| crystal | symmetry | system | functional | remark | result | experiment |
|---|---|---|---|---|---|---|
| Rh2FeZr | No. 225 | - | r2SCAN | - | largest local moment 3.40 μB; magnetic polarization J 0.76 T; absolute spin polarisation at the Fermi level 65 %; energy change from FM to the most stable non-FM ordering 18 meV per magnetic atom | - |
| KSb4F13 | No. 1 | - | the learned potential PET-MAD, at its own relaxed structure and not DFT's | - | volume after relaxation with a machine learning potential 16.94 Å3/atom; formation energy ΔEf with structures relaxed and evaluated by a machine-learned interatomic potential -2.540 eV/atom; ΔE_MLIP vs. competing phases (all phases MLIP-relaxed) 41 meV per atom | KSb4F13 (I4/m): volume = 16.42 Å³/atom (diffraction) |
| WOs | Pnma | - | PBE | - | magnetic moment per atom 0.00 μB per atom | - |
| H2Cl2O5 | P1 | - | r2SCAN | - | cell volume per atom 14.6 Å3/atom | - |
| TiRbCl3 | No. 167 | - | r²SCAN+U+rVV10 | - | enthalpy of formation -2.06 eV/atom | TiRbCl3 (phase not stated): formation enthalpy = -246.6 kcal/mol |
| NpUSe5 | No. 105 | - | PBE | - | magnetic moment per atom 0.80 μB per atom | - |
| CrMn3AgSe5 | No. 160 | - | r2SCAN | - | cell volume per atom 23.4 Å3/atom | - |
| TaSr3NaAs4 | No. 160 | - | PBE | - | magnetic moment per atom 0.00 μB per atom | - |
| beryllium carbonate | No. 146 | - | r²SCAN0 | - | cell volume per atom 11.3 Å3/atom | - |
| Be2BaN2 | No. 140 | - | r²SCANh | - | enthalpy of formation -1.15 eV/atom | - |
| LaZnSi | P63/mmc | - | PBE | - | magnetic moment per atom 0.00 μB per atom | - |
| MoFeNaO5 | No. 15 | double counting: following, kelvin: 600 | PBEsol+DMFT at 600 K | - | magnetic-ion character at the poorer band edge in DMFT, set to 0 if gapless or if a wide band determines the gap 2 % | - |
| rock-salt CsF | Fm-3m | - | HSE06 | - | theoretical Eg 7.15 eV | band gap = 9.9 eV |
| CuNa2PS4 | No. 121 | - | r²SCAN+rVV10 | - | mass density 2.96 g/cm³; energy above the lowest-energy combination of other phases 79 meV per atom; cohesive energy 3.53 eV/atom | - |
| BiCaK | No. 129 | gap: HSE06, wavelength: 589, thickness: 500 | r²SCAN+rVV10 with independent particles and HSE06's gap, at long wavelengths | - | zero-frequency IPA refractive index n(0) 2.64; zero-frequency birefringence at the independent-particle level 0.050 | - |
| V2MnK2O7 | No. 166 | - | r²SCAN+U | the magnetic order is undecided | largest local moment 4.21 μB; magnetic polarization J 0.28 T; energy change from FM to the most stable non-FM ordering 0.0 meV per magnetic atom | - |
| Li3BF6 | No. 164 | - | r2SCAN | - | mass density 2.16 g/cm³; energy above the lowest-energy combination of other phases 122 meV per atom; cohesive energy 4.67 eV/atom | - |
| PbRhNb | No. 216 | - | r2SCAN | - | cell volume per atom 20.4 Å3/atom | - |
| AcLiCs2Br6 | No. 225 | - | HSE06 | - | theoretical Eg 5.55 eV | - |
| NbI2Br | No. 12 | - | r²SCAN+rVV10 | - | enthalpy of formation -0.74 eV/atom | - |
| CdCe2N2Te2 | No. 137 | - | r²SCAN+rVV10 | - | cell volume per atom 23.2 Å3/atom | - |
| SnFe2CrGe2 | No. 38 | double counting: fixed, kelvin: 600 | PBEsol+DMFT at 600 K with a fixed double counting | - | magnetic-ion character at the poorer band edge in DMFT, set to 0 if gapless or if a wide band determines the gap 0.0 % | - |
| HgAgSI | No. 26 | - | r2SCAN | - | mass density 6.43 g/cm³; energy above the lowest-energy combination of other phases -6 meV per atom; cohesive energy 2.18 eV/atom | HgAgSI (high-temperature orthorhombic): density = 6.67 g/cm³ (directly measured density) |
| cobalt oxide hydroxide | No. 160 | - | r²SCAN+U+rVV10 | - | enthalpy of formation -1.19 eV/atom | - |
| BaThN2 | P63/mmc | - | r²SCANh | - | theoretical Eg 1.23 eV | - |
| PbRa2O4 | No. 139 | - | r2SCAN | - | cell volume per atom 18.7 Å3/atom | - |
| Ni4Ba3C16 | No. 69 | - | r²SCAN+rVV10 | - | cell volume per atom 14.3 Å3/atom | - |
| Zr3CrO9 | No. 147 | - | r²SCAN+rVV10 | - | enthalpy of formation -3.12 eV/atom | - |
| Y2ZnS4 | Fd-3m | - | HSE06 | - | enthalpy of formation -1.90 eV/atom | - |
| aluminium fluoride | No. 191 | - | r2SCAN | - | magnetic moment per atom 0.00 μB per atom | - |
| Ta4La3N3 | No. 129 | - | r2SCAN | - | magnetic moment per atom 0.00 μB per atom | - |
| AlPt4Si | No. 123 | - | PBEsol | - | mass density 14.92 g/cm³; total density of states (TDOS) at EF 0.14 per eV per atom | - |